compound	symmetry	method	cell parameter a [Å]	lattice constant c [Å]	experiment
Sn6Mn6Hf	P6/mmm, #191	PBE	5.396	8.950	a = 5.449, c = 8.977 Å (300 K, neutron powder diffraction)